Compound  Symmetry  System  Method  Remark  Result  measured
D022 TaNi3  I4/mmm  -  r2SCAN-L  -  theoretical energy gap 0.00 eV  -
monoclinic V₂CrW₃Pt₆  C2/m  -  HISS  not the ground state; doubtful  cell volume per atom 14.9 Å³ per atom  -
CsHSe3  P21  -  WC  -  cell volume per atom 29.8 Å³ per atom  -
cubic ScRhFeCd  F4̄3m  -  r2SCAN  -  formation energy per atom -0.16 eV atom⁻¹  -
monoclinic Ca₅VO₆  C2/m  -2% uniaxial strain along [010]  HSE06  not the ground state  longest V–neighbour distance in the first coordination sphere 2.281 Å; average strain perpendicular to the loading direction 0.459 %  -
tetragonal BeMgSnSiP₄  I4̄  -  r2SCAN  -  min. optical phonon freq. at Γ (imag. as negative) 126.5 cm-1; average electronic part of the relative permittivity 8.739; directionally averaged long-wavelength refractive index 2.956  -
tetragonal NbVAu₂  P4/mmm  -  PBEsol  -  DOS within ~0.2 eV of E_F 1.099 states/eV per atom; average v_F 3.591 10⁵ m/s; isotropic shear modulus μ (Hill approximation) 67.49 GPa; isotropic Young's modulus in the Voigt–Reuss–Hill (VRH) scheme 181.9 GPa; elastic constant C11 235.5 GPa; elastic constant C12 161.8 GPa  -
rhombohedral LaTeF  R3̄m  -  WC  -  theoretical smallest direct gap 1.486 eV  -
Cs4Ag2PAs  Amm2  -  PET-MAD-S 1.6 (machine-learned potential)  -  isotropic shear modulus μ (Hill approximation) 8.82 GPa; isotropic Young's modulus in the Voigt–Reuss–Hill (VRH) scheme 22.76 GPa; Poisson's ratio (Voigt–Reuss–Hill average) 0.290; polycrystalline longitudinal sound velocity 2.459 km/s; S-wave velocity of the polycrystalline material 1.338 km/s; Debye characteristic temperature from elastic data 134.7 K  -
orthorhombic Gd₂MnNi₂  Immm  -  PBEsol+SOC  -  theoretical energy gap 0.00 eV  -
monoclinic HfS₃  P2₁/m  +4.5% uniaxial strain along [010]  rVV10  -  cell volume per atom 21.4 Å³ per atom  -
cubic Hf₂RuPd  Fm3̄m  -  PET-OMat-S (machine-learned potential)  -  bulk modulus B_0 171 GPa  -
monoclinic In₂ZrF₆  C2/m  +1% uniaxial strain along [100]  r2SCAN  doubtful: the cell may not be fully relaxed  average electronic part of the relative permittivity 3.162  -
tetragonal KMgBi  P4/nmm  at 8 GPa  GW (G0W0 from r2SCAN)  -  theoretical smallest direct gap 2.203 eV  KMgBi (P4/nmm) at ambient pressure: band gap 0.02 eV (single crystal, 5.2 K, scanning tunnelling spectroscopy)
PbGe3O8  Cmmm  -  PBEsol  -  bulk modulus B_0 197 GPa  -
hexagonal TiW₃CN₃  P6̄m2  -  PET-OMAD-S (machine-learned potential)  -  isotropic shear modulus μ (Hill approximation) 215.9 GPa; isotropic Young's modulus in the Voigt–Reuss–Hill (VRH) scheme 536.5 GPa; elastic constant C11 589.5 GPa; elastic constant C12 194.6 GPa; elastic constant C13 204.8 GPa; elastic constant C33 761.9 GPa  -
stannite Cu₂CdGeTe₄  -  -0.8% uniaxial strain along [001]  HSE06  -  cell volume per atom 28.8 Å³ per atom  -
tetragonal BaHfN₂  P4/nmm  -  PBEsol  -  elastic constant C33 140.9 GPa; elastic constant C44 33.78 GPa; Poisson's ratio (Voigt–Reuss–Hill average) 0.334; polycrystalline longitudinal sound velocity 4.592 km/s; S-wave velocity of the polycrystalline material 2.291 km/s; Debye characteristic temperature from elastic data 295.0 K  -
cubic CaMgIn₂  Fm3̄m  -  PBEsol  -  formation energy per atom -0.35 eV atom⁻¹  -
cubic Al₃BN₄  P4̄3m  -0.5% biaxial strain in the (110) plane  PBEsol  -  min. optical phonon freq. at Γ (imag. as negative) 330.7 cm-1; average electronic part of the relative permittivity 4.881; directionally averaged long-wavelength refractive index 2.209  -
tetragonal Y₂SiMoO₈  I4̄  -1.2% biaxial strain in the (001) plane  r2SCAN+D3(BJ)-ATM  -  static dielectric constant κ 15.8  -
h-TiAl₂  -  -3% biaxial strain in the (100) plane, other dimensions held  r2SCAN  without LO-TO splitting  maximum zone-center phonon frequency (no LO-TO splitting) 402 cm-1  -
monoclinic In₂Si₂O₇  C2/m  +2% uniaxial strain along [001], other dimensions held  DD-PBE0  -  theoretical smallest direct gap 6.043 eV  -
orthorhombic Zr₃VCN  Imm2  -  MACE-MPA-0 (machine-learned potential)  -  formation energy per atom -0.78 eV atom⁻¹  -
monoclinic InGaAl₄N₆  Cm  -  PBEsol  -  S-wave velocity of the polycrystalline material 4.681 km/s; Debye characteristic temperature from elastic data 689.8 K  -
rhombohedral Ba₃Lu₄O₉  R32  -2% biaxial strain in the (0001) plane  r2SCAN+D3(BJ)  -  average electronic part of the relative permittivity 4.067; directionally averaged long-wavelength refractive index 2.017; double refraction (n_e − n_o) 0.061  -
χ-WCo₃  -  -  PET-OMat-S (machine-learned potential)  -  min. optical phonon freq. at Γ (imag. as negative) 109.6 cm-1  -
Ba2SrPbSe4  P2/m  -  TASK  -  CBM effective mass 0.39 m₀  -
cubic TiOs₂Pb  Fm3̄m  -  r2SCAN  without LO-TO splitting  maximum zone-center phonon frequency (no LO-TO splitting) 197 cm-1  -
tetragonal CaPd₂Zn₂  I4/mmm  -  PBEsol  -  elastic constant C33 133.5 GPa; elastic constant C44 24.46 GPa; Poisson's ratio (Voigt–Reuss–Hill average) 0.398; polycrystalline longitudinal sound velocity 3.993 km/s; S-wave velocity of the polycrystalline material 1.646 km/s; Debye characteristic temperature from elastic data 210.6 K  -
rhombohedral CaCd₂Zn₂Te₅  R3m  +0.75% uniaxial strain along [0001]  HSE06  -  cell parameter a 4.542 Å; c-axis lattice parameter 57.79 Å; mass density 4.987 g/cm3; nearest-neighbor distance averaged over all atoms 2.760 Å; smallest first-neighbour distance of calcium 2.977 Å; longest Ca–neighbour distance in the first coordination sphere 3.129 Å  -
tetragonal TiPd₂Zn  I4/mmm  -  revTPSS  -  DOS within ~0.2 eV of E_F 0.659 states/eV per atom; average v_F 1.731 10⁵ m/s  -